MgO7Si2Sr2 (P-1, #2) was studied in r²SCAN, where its E_form equals -3.19 eV per atom. In the lab, MgO7Si2Sr2 (P-421m) shows a formation enthalpy of -921.74 kcal/mol, or -3.3309 eV/atom (298 K).

Within PBE0, KO8S2Sc (R3, #146) is found to have a theoretical minimum direct band gap of 7.55 eV, a mass density of 2.63 g/cm³ and an energy above the lowest-energy combination of other phases of 20 meV atom⁻¹. When KO8S2Sc (monoclinic, KFe(SO4)2 type, C2/m) is measured, the density is 2.49 g/cm³ (directly measured density).

Co6Y (P42/mnm, #136) was studied in r²SCAN, where its E_form equals -0.05 eV per atom.

Within r²SCAN, YRhSn (P-62m) is found to have a mass density of 8.21 g/cm³, an energy above the lowest-energy combination of other phases of -68 meV atom⁻¹, an E_coh per atom of 5.23 eV per atom and a N(EF) of 0.59 per eV per atom.

FeMnS2 (Pmn21, #31) was studied in r²SCAN, where its E_form equals -0.77 eV per atom.

Within r²SCANh, GaNbO6Ra2 (Fm-3m, #225) is found to have a theoretical minimum direct band gap of 4.61 eV, a mass density of 8.71 g/cm³ and an energy above the lowest-energy combination of other phases of 42 meV atom⁻¹.

CrMn2O4 (Imma, #74) was studied in r²SCAN+U, where its E_form equals -2.18 eV per atom.

FeOCl-type BrNZr was studied in HSE06, where its magnetic moment equals 0.00 Bohr magnetons per atom.

Ca3CrNiO6 (R-3c, #167) was studied in r²SCAN, where its mean atomic volume equals 11.4 A^3/atom.

Within r²SCAN, AuCaF7 (P-1, #2) is found to have a decomposition energy per F2 released of 1.29 eV per molecule and a mass loss as F2 in the first decomposition step of 10.3 %.

Within PBE, C3Ni2S6Ta6 (P-3m1, #164) (compare: mixture) is found to have an equilibrium volume V0 (GGA-PBE) of 15.30 A^3/atom and a GGA-PBE formation energy E_form of -0.811 eV per atom.

SiAsH5 (Cmc21) was studied in r²SCAN+D4, where its mean atomic volume equals 14.9 A^3/atom.

Ta5OsSi2 (I4/mcm) was studied in PBE, where its E_form equals -0.41 eV per atom.

2H-NbSe2 (P63/mmc) was studied in r²SCAN+rVV10, where its E_form equals -1.01 eV per atom.

MnCoP (Pnma) (transition: Curie) was studied in PBE force theorem, Monte Carlo, where its Curie temperature TC from force-theorem exchange parameters equals 843 K. In the lab, it shows a Curie temperature of 578 K (from magnetisation against temperature, on a polycrystal).

Within r²SCAN+rVV10, NaAg4S2I (Cm) is found to have a magnetic moment of 0.00 Bohr magnetons per atom.

Within HSE06, CaOTeZn (P63mc, #186) is found to have an E_form of -1.69 eV per atom.

greigite (Fe3S4) was studied in r²SCAN+rVV10, where its maximum on-site magnetic moment equals 3.41 μB, its saturation magnetisation μ_0M_s equals 0.39 T, its absolute DOS spin polarization at EF equals 93 % and its energetic preference for ferromagnetism over the lowest-lying alternative ordering equals -325 meV per magnetic atom. Experimentally, Fe3S4 (Fd-3m) has an ordered moment of 3 μB (for Fe, 10 K, neutron powder diffraction) and a saturation moment per atom of 0.4843 μB (powder, 10 K, magnetometry).

Within PBE, Cs2O3Pb (Cmc21, #36) is found to have a theoretical minimum direct band gap of 1.45 eV.

Within r²SCAN+D4, ordered Ga0.5Al0.5Te (Pna21, #33) is found to have a magnetic moment of 0.00 Bohr magnetons per atom.

As6Cs3Fe4Mn2 (Immm, #71) (transition: Néel) was studied in r²SCAN linear response, where its θCW (linear response) equals -2597 K, its magnon band width W_mag (linear-response method) equals 237 meV and its spin-wave speed c from linear-response exchange parameters equals 58.9 km s⁻¹.

Na2CdS2 (C2/m) was studied in r²SCAN, where its E_form equals -1.01 eV per atom.

RaBa2Cl6 (P-6) was studied in r²SCAN0, where its mean atomic volume equals 29.9 A^3/atom.

Within r²SCAN+U, FLiMnO (P3m1, #156) is found to have an E_form of -2.46 eV per atom.

LiN2Nb (P21/m, #11) was studied in r²SCAN, where its magnetic moment equals 0.00 Bohr magnetons per atom.

Co4O8Rb3Sr (P-4, #81) was studied in r²SCAN+U, where its maximum on-site magnetic moment equals 2.73 μB, its saturation magnetisation μ_0M_s equals 0.05 T and its energetic preference for ferromagnetism over the lowest-lying alternative ordering equals -184.5 meV per magnetic atom.

ordered Mg0.8Hg0.2S (P-3m1, #164) was studied in r²SCAN+rVV10, where its mean atomic volume equals 18.9 A^3/atom.

Within r²SCAN, Au2Sn2Sr (P4/nmm, #129) is found to have a magnetic moment of 0.00 Bohr magnetons per atom.

Se2Th (Pnma, #62) was studied in r²SCAN+rVV10, where its bulk modulus B0 equals 87 GPa.

Br2FeI4Zr (P-1, #2) was studied in the learned potential PET-OMATPES, at its own relaxed structure and not DFT's, where its V0 (MLIP-relaxed structure) equals 43.70 A^3/atom, its MLFF-predicted E_form after MLFF relaxation equals -0.945 eV per atom and its ML-potential decomposition energy (negative if stable, all structures relaxed with the same potential) equals 23 meV atom⁻¹.

HfLi2O6W (R3, #146) was studied in HSE06, where its theoretical energy gap equals 4.66 eV.

BaEuLi2Sb2 (P-3m1, #164) was studied in r²SCAN, where its mean atomic volume equals 29.1 A^3/atom.